DFT results

crystal  symmetry  case  theory  remark  work function [eV]  expt.
(100) MnFeB2 surface  Pmn2_1  d_slab = 4.4 Å  PBEsol  -  4.88  -
(100) ordered CoGe0.5Si0.5 surface  P2_1  d_slab = 9.1 Å  PBE  -  4.50  -
(001) ZrGeSi surface  C2/c  d_slab = 4.5 Å  PBE  -  3.61  -
(010) InSe surface  Pnnm  d_slab = 22.2 Å  LDA  -  4.39  InSe (R3m): work function 4.5 eV ((001) face, XPS secondary-electron cutoff)
(101) γ-ZrH surface  P4_2/mmc  d_slab = 5.4 Å  PBE  -  3.88  -
(10-10) LaPd2In surface  P6_3/mmc  d_slab = 8.0 Å  PBE  -  3.26  -
CoNiAl2  P21  (001) surface, 4.6 Å film  PBEsol  -  4.41  -
WC-type NbN  P-6m2  (11-20) surface, 8.9 Å film  RPBE  -  3.93  NbN (phase not stated): work function 3.92 eV
Ru  -  (10-10) slab, around 7 angstroms thick, outermost ruthenium swapped out for platinum  PBEsol  -  5.67  -
C  R-3m  free-standing 2D crystal, 2 monolayers  rev-vdW-DF2  doubtful  4.43  C (graphene, P63/mmc): work function 4.39 eV (monolayer, threshold X-PEEM)
(110) ordered Ta0.5Nb0.5C surface  P4/mmm  d_slab = 4.4 Å  LDA  -  3.73  -
ThB12  Fm-3m  (001) surface, 7.6 Å film  PBEsol  -  5.02  -
(001) Fe surface  Fm-3m  d_slab = 8.5 Å  LDA  doubtful  5.24  Fe (Im-3m): work function 4.4 eV ((001) face, approximate value)
Hf2Au  I4/mmm  (001) surface, 11.5 Å film  r2SCAN  -  4.15  -
(11-20) MoRh surface  P-6m2  d_slab = 5.5 Å  PBEsol  -  4.45  -
(100) RbZrFeAs2 surface  I-4m2  d_slab = 4.2 Å  PBEsol  -  3.41  -
(11-20) PdNi surface  R-3m  d_slab = 6.7 Å  PBEsol  -  4.62  -
(010) Pd7Ga3 surface  C2/m  d_slab = 8.2 Å  PBE  -  4.63  -
rock-salt TiN  Fm-3m  (001) surface, 10.6 Å film  r2SCAN  -  2.81  TiN (Fm-3m): work function 3.74 eV
(111) fluorite-type PtAl2 surface  Fm-3m  d_slab = 3.4 Å  PW91  -  4.24  -
Hf3TaSe8  C2/m  free-standing 2D crystal, 2 monolayers  PBE+D3(BJ)  -  5.00  -
CdSe  -  (110) film, about 8 Å thick, with Te for the outermost Se  HSEsol  doubtful: this k-mesh is coarse for a metal  4.86  -
Si3C2Ge  I-4m2  (100) surface, 4.9 Å film  PBEsol  -  4.96  -
(010) VW3 surface  Cmmm  d_slab = 4.4 Å  PBEsol  -  4.73  -
(100) Ti3MoSi2C6 surface  C2  d_slab = 4.8 Å  r2SCAN  -  4.25  -
(11-20) Ta2W2CN3 surface  P3m1  d_slab = 7.3 Å  PBE  -  4.20  -
(001) MnP-type NiSi surface  -  d_slab = 8.5 Å  RPBE  -  4.28  NiSi (Pnma): work function 4.84 eV
(10-10) Ti4Al2CN surface  P-3m1  d_slab = 7.9 Å  PBEsol  -  3.44  -
(110) WFe2Al surface  Fm-3m  d_slab = 8.3 Å  PBE  not the ground state  4.86  -
MnS2  Fd-3m  (001) surface, 9.3 Å film  PBEsol  -  5.57  -
(001) B20 MnSi surface  -  d_slab = 4.5 Å  PBE  -  4.37  -
(100) YSc4N5 surface  C2/m  d_slab = 4.6 Å  PBEsol  -  3.78  -